First-principles data

Compound & Space group & Theory & Remark & Result & measured \\
\hline
orthorhombic MgNi2Rb2Se4 & Fmmm, no. 69 & r²SCAN+rVV10 & - & density 4.42 g/cc; atomisation energy per atom 3.55 eV per atom & - \\
orthorhombic C2Li2Pd & Immm, no. 71 & r2SCAN meta-GGA & - & magnetization M 0.00 μB per atom & - \\
K2MgBeF6 & Fm-3m & r2SCAN meta-GGA & - & magnetization M 0.00 μB per atom & - \\
triclinic Ag3F13K3 & P1, no. 1 & r²SCAN+rVV10 & the magnetic order is undecided & maximum on-site magnetic moment 0.40 μ_B; magnetic polarization J 0.04 T; ferromagnetic stabilization energy relative to the lowest competing magnetic order 0.0 meV per magnetic atom & - \\
orthorhombic GeLaRu2V2 & Cmcm, no. 63 & r²SCAN+rVV10 & - & V/N 17.7 Å³ per atom & - \\
LiMg2F5 & Cc & r2SCAN meta-GGA & - & G-modulus 40 GPa; Young's modulus 102 GPa & - \\
triclinic ClI5Pb3 & P-1, no. 2 & DFT (PBE) & - & V/N 63.9 Å³ per atom & - \\
delafossite AgFeO2 & R-3m & r²SCAN+U+rVV10 & - & V/N 12.3 Å³ per atom & volume = 12.39 Å³/atom (diffraction) \\
HSi2O3F & C2 & r2SCAN meta-GGA & - & magnetization M 0.00 μB per atom & - \\
W3TeSe2S3 & P21 & r²SCAN+rVV10 & - & V/N 20.5 Å³ per atom & - \\
LiFe4GaO8 & R3m & r2SCAN meta-GGA & - & magnetization M 0.71 μB per atom & Li0.5Fe2Ga0.5O4 (alloy): saturation moment per atom = 0.4 μB (78 K, quenched from 900 °C) \\
orthorhombic MnCoSi & Pnma & DFT (PBE) & - & ΔE_f -0.43 eV per atom & - \\
rhombohedral Br7Rb & R-3m, no. 166 & HSE06 hybrid DFT & - & calculated E_gap 2.17 eV & - \\
triclinic ordered ReTe1.5S0.5 & P-1, no. 2 & HSE06 hybrid DFT & - & calculated E_gap 1.13 eV & - \\
tetragonal BiYZr & I4/mmm, no. 139 & r2SCAN meta-GGA & - & ΔE_f -0.68 eV per atom & - \\
tetragonal K2La2O10Ti3 & I4/mmm, no. 139 & r2SCAN meta-GGA & - & ΔE_f -3.32 eV per atom & - \\
KLaAlF7 & P21 & an optimally tuned hybrid with spin-orbit coupling & - & calculated E_gap 12.85 eV & - \\
orthorhombic BNa2O3Rb & Pmmn, no. 59 & HSE06 hybrid DFT & - & calculated E_gap 3.31 eV & - \\
monoclinic Lu2O8TiW & P2, no. 3 & r²SCANh & - & V/N 11.4 Å³ per atom & - \\
tetragonal BiFe2NaO5 & P4/mmm, no. 123 & r²SCAN+U & - & maximum on-site magnetic moment 3.71 μ_B; magnetic polarization J 0.00 T; ferromagnetic stabilization energy relative to the lowest competing magnetic order -303 meV per magnetic atom & - \\
cubic BeNi2Ta & Fm-3m, no. 225 & DFT (PBE) & - & ΔE_f -0.23 eV per atom & - \\
tetragonal CsF3Pd & I4/mcm, no. 140 & r²SCAN+rVV10 & - & V/N 17.0 Å³ per atom & - \\
NaGa3Te5 & P1 & HSEsol & - & calculated E_gap 1.85 eV & - \\
monoclinic NaO4Rb2V & P2_1/m, no. 11 & r2SCAN meta-GGA & - & ΔE_f -2.38 eV per atom & - \\